Q: What does AM05 give for Sn₂BO₃Br in P321 (lattice parameters set to Pb₂BO₃Br values)?
A: The incompressibility is 23 GPa.

Task: estimate the non-SCC DFTB (tight binding) result for SiO2 in P6322 (-1.6% uniaxial strain along [11-20]).
Answer: E_strain 0.744 meV/atom and uniaxial stress (tension positive) -1.046 GPa

Q: What does SevenNet-0 (machine-learned potential) give for Ru2AgCu4 in R3m?
A: The lowest zone-center optical phonon frequency (negative if imaginary) is 27.81 1/cm.

Q: What does GW (G0W0@HSE06) give for Na₂Se₅ in C2/m (+0.75% [001]/[010] shear strain)?
A: The calculated Eg^dir is 1.939 eV and the median energy of optical excitations is 3.811 eV.

Q: What does LAK give for zinc selenate (ZnSeO₄) in I4₁/a (remark: doubtful: it includes the strain energy of another functional's geometry)?
A: The E_f is -1.09 eV per atom.
In the lab, ZnSeO4 (phase not stated) shows a formation enthalpy of -674 kJ/mol.

Q: What does r2SCAN+D3(BJ) give for C7H7IO4 in P-1 (remark: doubtful)?
A: The hole effective mass (harmonic mean over directions) is 1.887 m₀.

Q: What does PBEsol give for PdMoS₄ in P2₁/c?
A: The V/N is 16.1 Å3/atom.

Task: estimate the r²SCAN result for Pt₂Co₄Fe₂Mn in P3m1.
Answer: density of electronic states g(E) within roughly 0.2 eV on either side of the Fermi level 0.757 states/eV per atom, spin polarization near the Fermi level -57.64 % and maximum local spin moment 3.264 μB

Q: What does PBEsol give for GaAlFe₂K₂H₁₂ in C2 (remark: doubtful)?
A: The hole effective mass (harmonic mean over directions) is 7.847 m₀.

Q: What does PBEsol give for copper aluminium diselenide (CuAlSe₂) in Pmm2?
A: The energy relative to the I-42d ordering is 10.52 meV/atom.

Q: What does r²SCAN give for W₅Ti₄Ta in P4/mmm?
A: The length of lattice vector a is 3.193 Å, the unit cell dimension c is 15.76 Å, the density is 13.35 g cm⁻³ and the mean NN distance is 2.747 Å.

Task: estimate the r²SCAN result for monoclinic Co₂Na₂TeO₆ (remark: doubtful: the cells may differ in a second way, such as a distortion that only some of them made, so their differences needn't come from the stated change).
Answer: V/N 11.7 Å3/atom

Q: What does PET-OMat-S (machine-learned potential) give for Sn₂Mo in Fddd?
A: The modulus of rigidity (Hill average) is 67.88 GPa, the E_Hill is 170.5 GPa, the Voigt-Reuss-Hill Poisson ratio ν_VRH is 0.256, the speed of sound (longitudinal, polycrystalline) is 4.870 km/s, the transverse sound velocity vt of the polycrystalline aggregate is 2.790 km/s and the Debye temperature (elastic) is 333.6 K.

Task: estimate the PET-OMat-S (machine-learned potential) result for AlNiCu in P3m1.
Answer: lowest zone-center optical phonon frequency (negative if imaginary) 71.62 1/cm

Task: estimate the HSE06 result for Ga2Al2BP5 in R3m (on the lattice of Ga2Al2BAs5).
Answer: calculated band gap 1.42 eV

Q: What does SevenNet-0 (machine-learned potential) give for Ag₃SeO₃F₃ in R3 (remark: without LO-TO splitting)?
A: The top zone-centre optical mode is 586 1/cm.

Q: What does HSE06 give for Mg2CdZnSe4 in I-42m?
A: The calculated band gap is 2.69 eV.

Q: What does r²SCAN give for Rh₄Cr in I4/m ((001) plane strained biaxially by -1%)?
A: The density of electronic states g(E) within roughly 0.2 eV on either side of the Fermi level is 0.934 states/eV per atom, the spin polarization near the Fermi level is 25.68 %, the maximum local spin moment is 2.882 μB, the E_strain is 3.478 meV/atom and the mean in-plane stress (negative in compression) is -3.951 GPa.

Task: estimate the HSE06+BSE result for tetrafluorosilane (SiF₄) in C2/c.
Answer: Eb (lowest direct exciton) 3.367 eV, lowest bright exciton energy 7.982 eV and refractive index at 589 nm including excitonic effects 1.343

Q: What does MACE-MPA-0 (machine-learned potential) give for HfCu2Zn in P4/mmm?
A: The modulus of rigidity (Hill average) is 28.88 GPa, the E_Hill is 78.30 GPa, the elastic stiffness c11 is 120.8 GPa, the elastic stiffness c12 is 81.67 GPa, the elastic stiffness c13 is 85.77 GPa and the elastic stiffness c33 is 88.09 GPa.

Q: What does r²SCAN give for CdZnSe₄ in P2₁/c?
A: The hole effective mass (harmonic mean over directions) is 0.406 m₀.

Q: What does r2SCAN+D3(BJ) give for S in P3221 (at 0.5 GPa)?
A: The V/N is 23.0 Å3/atom.
Experimentally, S (Fddd) at ambient pressure has a volume of 25.78 Å³/atom (diffraction).

Q: What does LDA give for C₁₄H₁₈Br₂I₂N₂ in P-1 (remark: doubtful: it includes the strain energy of another functional's geometry)?
A: The E_f is -0.19 eV per atom.

Task: estimate the LDA result for GaAlS₂ in Cm.
Answer: hole effective mass (harmonic mean over directions) 0.601 m₀